WC predicts that a (0 0 1)-oriented surface of TiMnSb (P4/nmm) (thickness t = 12.1 Å) has a workfunction of 3.61 eV.

HSE predicts that a (1 0 1)-oriented surface of PdTl2 (I4/mcm) (thickness t = 10.9 Å) has a workfunction of 3.87 eV.

optPBE-vdW predicts that a sheet of 1T'-WTe2 (P21/m) (4 layers) has a workfunction of 4.68 eV. Experimentally, WTe2 (Pmn21) has a work function of 4.9 eV ((001) face, laser ARPES).

r²SCAN predicts that a (11-20)-oriented surface of SrZnGa (P6_3/mmc) (thickness t = 6.8 Å) has a workfunction of 3.25 eV.

r2SCAN+rVV10 gives a (1 0 0)-oriented surface of CaCoSi (P4/nmm) (thickness t = 13.5 Å) a workfunction of 3.47 eV.

HSE gives a film, in (100) orientation, of Pd8SbTe2 (roughly 7 angstroms thick, using the ordered phase's crystallographic axes, outermost tellurium atoms replaced by sulfur) (remark: doubtful) a workfunction of 4.91 eV.

HSE predicts that a (0 1 0)-oriented surface of Rb2Pd3S4 (Fddd) (thickness t = 8.0 Å) (remark: doubtful) has a workfunction of 4.62 eV.

GGA-PBEsol gives the (0001) surface of Pt2AuTe3 (P-3m1) (5.1 Å film) a workfunction of 5.00 eV.

GGA-PBEsol predicts that a (0 1 0)-oriented surface of ZrCoSi (P2_1/m) (thickness t = 7.5 Å) has a workfunction of 4.26 eV.

GGA-PBEsol gives the (11-20) surface of Ba4SiGe (R-3m) (13.9 Å film) a workfunction of 2.49 eV.

r²SCAN predicts that the (100) surface of Fe5Pt5Pd2 (C2/m) (12.1 Å film) has a workfunction of 4.67 eV.

rMS-RPBEl predicts that a (1 0 1)-oriented surface of Ti3Pd2 (P4/mmm) (thickness t = 11.2 Å) (remark: doubtful) has a workfunction of 3.92 eV.

vdW-DF2 gives a (10-10)-oriented surface of TaIrRh (P6_3/mmc) (thickness t = 15.2 Å) a workfunction of 3.94 eV.

GGA-PBEsol gives a (1 1 0)-oriented surface of Nb5W3 (P4/mmm) (thickness t = 11.4 Å) a workfunction of 4.65 eV.

HSE predicts that a (11-20)-oriented surface of VGe2 (vanadium digermanide) (P6_222) (thickness t = 8.7 Å) has a workfunction of 4.30 eV.

GGA-PBEsol gives a (1 1 0)-oriented surface of Y5Ru4Ni (P4/mmm) (thickness t = 4.8 Å) a workfunction of 3.07 eV.